Computed values

monoclinic MgCd₂STe₂ (Cm) | DFT (r2SCAN) | effective mass of electrons: 0.16 mₑ
monoclinic Zn₂PN₃ (Cm), Te-for-Zn substitution, 1/12 substitution | DFT (r2SCAN) | a-axis lattice constant: 5.542 Å | unit cell dimension b: 9.466 Å | c-axis length: 4.968 Å | average distance from the impurity site to the 4 nearest atoms: 2.366 Å | relative change in volume per atom: 3.982 %
tetragonal AuCuIn (001) (I4/mmm), d_slab = 20.4 Å | rMS-RPBEl | workfunction: 4.12 eV
tetragonal LaCoGeN (100) (P4/nmm), d_slab = 9.6 Å | r²SCAN+rVV10 | DOS within ~0.2 eV of E_F: 0.449 states/eV per atom
tetragonal MnFeGa (I4mm) | PET-OMat-S (machine-learned potential) | E_form: -0.06 eV/atom
orthorhombic NbIr (Pmma), Ti-for-Nb substitution (site 2 of 2), 1/12 substitution | DFT (r2SCAN) | a-axis lattice constant: 13.70 Å | unit cell dimension b: 2.866 Å | c-axis length: 4.831 Å | average distance from the impurity site to the 12 nearest atoms: 2.811 Å | relative change in volume per atom: -0.376 %
orthorhombic HfZrCuSi₄ (001) (Cmcm), d_slab = 7.3 Å | DFT (r2SCAN) | DOS within ~0.2 eV of E_F: 0.389 states/eV per atom
monoclinic Li₂Al₂SeS₃ (C2) | BEEF-vdW (remark: doubtful) | orientationally averaged effective hole mass (harmonic average): 0.823 mₑ
trigonal RbScFeCl₆ (P312) | DFT (r2SCAN) | maximum site-projected spin moment: 3.606 μ_B
6H-silicon carbide (P6₃mc), Ru-for-Si substitution (site 2 of 3), 1/24 substitution | DFT-PBEsol (remark: doubtful) | calculated widest band gap in the vicinity of the Fermi level: 0.557 eV [experiment: undoped SiC (6H, P63mc): band gap = 3.0 eV (UV-Vis-NIR transmission)]
tetragonal BaSr₄Au₂O₈ (I4/mmm) | DFT-PBEsol | E_mix (ref. Ba₅Au₂O₈ and Sr₅Au₂O₈, both I4/mmm): -7.116 meV atom⁻¹
Sc2Ni3Si (P63/mmc) | DFT (r2SCAN) | DOS within ~0.4 eV of E_F: 0.561 states/eV per atom
monoclinic K₂PbSSe (010) (P2₁/m), d_slab = 6.5 Å | DFT (r2SCAN) | calculated VBM–CBM gap: 2.48 eV
cubic Mg₆CrS₈ (Fm-3m), neutral S vacancy (6-fold site), 30-site supercell | DFT (r2SCAN) | DOS within ~0.4 eV of E_F: 0.002 states/eV per atom | total spin moment per cell: 6 μ_B | maximum site-projected spin moment: 2.892 μ_B
Ca2HfZrSb4 (P2/m), neutral Hf-on-Zr antisite, 32-atom cell, from the pure elements | SCAN+rVV10 (remark: doubtful: it includes the strain energy of another functional's geometry) | formation enthalpy: 0.46 eV
tetragonal ZrNb₃C₂N₂ (110) (P4/mmm), d_slab = 4.5 Å | DFT (r2SCAN) | workfunction: 2.98 eV
CsNaPo (P4/nmm) | PET-MAD-S 1.6 (machine-learned potential) | modulus of rigidity (Hill average): 6.78 GPa | polycrystalline Young's modulus (Hill): 17.33 GPa | elastic modulus C11: 25.91 GPa | elastic modulus C12: 4.08 GPa | elastic modulus C13: 10.52 GPa | elastic modulus C33: 15.99 GPa
triclinic BaIr₈P₄ (P-1), S-for-P substitution, 1/8 substitution | DFT (r2SCAN) | energy of substitution: 1.28 eV
monoclinic In₄GaPSb₄ (010) (Cm), d_slab = 8.9 Å | BEEF-vdW (remark: doubtful: it includes the strain energy of another functional's geometry) | surface energy σ: 0.40 J/m²
monoclinic V₈Mo₄Cr (110) (C2/m), d_slab = 7.6 Å | HSE03 (remark: doubtful: it includes the strain energy of another functional's geometry) | surface energy σ: 3.15 J/m²
tetragonal Fe₄Ni₅ (I4/mmm) | DFT-PBEsol | elastic modulus C13: 185.8 GPa | elastic modulus C33: 260.7 GPa | elastic modulus C44: 112.1 GPa | maximum site-projected spin moment: 2.643 μ_B | polycrystalline Poisson's ratio ν (Hill average): 0.341 | longitudinal acoustic velocity (polycrystalline average): 5.936 km/s
monoclinic KCl₂ (010) (C2/m), d_slab = 8.7 Å | DFT-PBEsol | surface energy σ: 0.29 J/m²
AuZn₂Ga, slab model of the (110) surface, ca. 7 Å thick, outermost gold exchanged for hafnium | WC | DOS within ~0.2 eV of E_F: 0.518 states/eV per atom
orthorhombic Sc₅Ga₂Si (Fmmm), Mg-for-Sc substitution (11-fold site), 1/20 substitution | DFT-PBEsol | energy of substitution: 0.64 eV
MgNi3 (P63/mmc) | DFT (r2SCAN) | a-axis lattice constant: 5.153 Å | c-axis length: 4.127 Å | density ρ: 7.012 g/cm^3 | average nearest-neighbor distance: 2.490 Å | smallest interatomic separation: 2.460 Å
monoclinic Cd₂ZnSeTe₂ (Cm), Br-for-Se substitution, 1/6 substitution | r²SCAN+D3(BJ)+SOC (remark: doubtful: it includes the strain energy of another functional's geometry) | energy of substitution: 1.13 eV
triclinic Rb₂B₂Se₇ (P-1), Al-for-B substitution, 1/8 substitution | hybrid DFT (HSE06) | calculated widest band gap in the vicinity of the Fermi level: 2.818 eV | calculated energy gap between occupied and unoccupied states: 2.818 eV
tetragonal Sr₂CuCrO₃S (P4/nmm), Ni-for-Cu substitution, 25% Ni substitution | PBEsol+DMFT | maximum PM-phase persistent d-shell moment: 2.886 μ_B | largest unscreened (instantaneous) d-shell local moment: 3.038 μ_B
monoclinic Y₂Cr₂CSi₂ (C2/m), Ge-for-Si substitution, 1/8 substitution | hybrid DFT (HSE06) | DOS within ~0.4 eV of E_F: 0.277 states/eV per atom
tetragonal RhPt₂CuAl₈ (P422), Ag-for-Pt substitution (next to 8 Al and 2 Cu), 1/4 substitution | BEEF-vdW | DOS within ~0.4 eV of E_F: 0.418 states/eV per atom
monoclinic Fe₂Ga (P2₁/m) | DFT-PBEsol (remark: doubtful: it relaxed to a cell whose proportions differ from the given one's by over 8%) | magnetic moment: 1.43 μB per atom
tetragonal TiCo₂P₂ (I4/mmm) | PBEsol+DMFT | maximum PM-phase persistent d-shell moment: 0.245 μ_B | largest unscreened (instantaneous) d-shell local moment: 1.640 μ_B | quasiparticle mass enhancement: 1.409